Formula  Symmetry  System  observed  Theory  Remark  Result
HgSb₂Se₂Cl₂  C2/m  -  -  PBEsol  doubtful  relative permittivity εr (electronic contribution, averaged over directions) 11.40; zero-frequency electronic refractive index (directional average) 3.377
K₄Li₄Te₃Se  Pm  -  -  PBEsol  -  relative permittivity εr (electronic contribution, averaged over directions) 4.712; zero-frequency electronic refractive index (directional average) 2.171
SrMgO₂  P4/nmm  on the lattice of BaMgO2  -  PBEsol  -  relative permittivity εr (electronic contribution, averaged over directions) 3.717; zero-frequency electronic refractive index (directional average) 1.928; refractive index difference ne − no 0.064; lowest zone-center optical phonon frequency (negative if imaginary) 11.60 cm^-1
Sn2TaNbO7  Cm  -  -  PBEsol  -  relative permittivity εr (electronic contribution, averaged over directions) 6.600; zero-frequency electronic refractive index (directional average) 2.569
CuInSe₂  I4̄2m  -  CuInSe2 (chalcopyrite, I-42d): electronic permittivity 8.1 (300 K), refractive index 2.7 (at 1400 nm, 300 K)  r2SCAN  -  relative permittivity εr (electronic contribution, averaged over directions) 6.680; zero-frequency electronic refractive index (directional average) 2.585
ordered Sr₀.₅Ca₀.₅Br₂  Cmmm  -  -  PBEsol  -  relative permittivity εr (electronic contribution, averaged over directions) 3.106; zero-frequency electronic refractive index (directional average) 1.762
NbPO₅  P4/nmm  -  -  r2SCAN+D3(BJ)-ATM  -  relative permittivity εr (electronic contribution, averaged over directions) 3.808; zero-frequency electronic refractive index (directional average) 1.951; refractive index difference ne − no -0.032
Ca₂AgAlS₄  I4̄2m  -  -  r2SCAN+D3(BJ)  -  relative permittivity εr (electronic contribution, averaged over directions) 4.282; zero-frequency electronic refractive index (directional average) 2.069; refractive index difference ne − no -0.074
RbAuSeO₂  C2/c  -  -  r2SCAN+D3(BJ)-ATM  -  relative permittivity εr (electronic contribution, averaged over directions) 3.776; zero-frequency electronic refractive index (directional average) 1.943
Mg₃BeO₄  Cm  -  -  PBEsol  -  relative permittivity εr (electronic contribution, averaged over directions) 3.080; zero-frequency electronic refractive index (directional average) 1.755
BeNaAgSiSe₄  I4̄  -  -  r2SCAN+D4  -  relative permittivity εr (electronic contribution, averaged over directions) 5.894; zero-frequency electronic refractive index (directional average) 2.428; refractive index difference ne − no -0.126
HgZn3S4  Cm  -  -  PBEsol  doubtful  relative permittivity εr (electronic contribution, averaged over directions) 6.849; zero-frequency electronic refractive index (directional average) 2.617
RbKNaTaSe₄  I4̄  -  -  PBEsol  -  relative permittivity εr (electronic contribution, averaged over directions) 4.131; zero-frequency electronic refractive index (directional average) 2.033; refractive index difference ne − no -0.012
Li₂AcBSeS₃  Cm  -  -  AK13  -  relative permittivity εr (electronic contribution, averaged over directions) 4.863; zero-frequency electronic refractive index (directional average) 2.205
In₂AlAs₂P  Cm  -  -  PBEsol  doubtful  relative permittivity εr (electronic contribution, averaged over directions) 11.83; mean κ_lat (T = 300 K) 17.02 W/mK; average lattice thermal conductivity of the isotopically pure crystal at room temperature 17.05 W/mK; zero-frequency electronic refractive index (directional average) 3.439
YAgSSe  Cmm2  +1.5% uniaxial strain along [010]  -  PBEsol  doubtful  relative permittivity εr (electronic contribution, averaged over directions) 9.097; zero-frequency electronic refractive index (directional average) 3.016
cassiterite (SnO₂)  -  -  electronic permittivity 3.9 (rutile), refractive index 1.9968 (cassiterite, at 589 nm)  r2SCAN+D3(BJ)  -  relative permittivity εr (electronic contribution, averaged over directions) 4.115; zero-frequency electronic refractive index (directional average) 2.028
27R-SiC  R3m  -1% uniaxial strain along [0001]  unstrained SiC (3C, F-43m): electronic permittivity 6.38 (298 K); unstrained SiC (moissanite, P63mc): refractive index 2.69 (single crystal); unstrained SiC (α (4H or 6H)): size of the birefringence 0.043 (single crystal, at 589 nm)  r2SCAN+D3(BJ)  -  relative permittivity εr (electronic contribution, averaged over directions) 6.593; zero-frequency electronic refractive index (directional average) 2.568; refractive index difference ne − no 0.032
Na2H2Cl3F  Pm  -  -  PBEsol  -  relative permittivity εr (electronic contribution, averaged over directions) 2.358; zero-frequency electronic refractive index (directional average) 1.536
ordered Mg₀.₈Zn₀.₂Se  R3m  at 3 GPa  -  r2SCAN+D4  -  relative permittivity εr (electronic contribution, averaged over directions) 4.640; zero-frequency electronic refractive index (directional average) 2.154; refractive index difference ne − no -0.030
Ba₂GeS₂Se₂  P2₁/m  -  -  PBEsol  -  relative permittivity εr (electronic contribution, averaged over directions) 5.815; zero-frequency electronic refractive index (directional average) 2.411
ordered Si₀.₅Ge₀.₅O₂  P1  -  -  AK13  -  relative permittivity εr (electronic contribution, averaged over directions) 2.481; zero-frequency electronic refractive index (directional average) 1.575
MgMoO₄  C2/c  -  MgMoO4 (C2/m): refractive index 1.83 (powder, at 589 nm, middle principal value, grain immersion in white light)  AM05  -  relative permittivity εr (electronic contribution, averaged over directions) 4.463; zero-frequency electronic refractive index (directional average) 2.112
Cs₃RbN₆Cl₂  P4  -  -  r2SCAN+D3(BJ)  -  relative permittivity εr (electronic contribution, averaged over directions) 2.594; zero-frequency electronic refractive index (directional average) 1.611; refractive index difference ne − no -0.095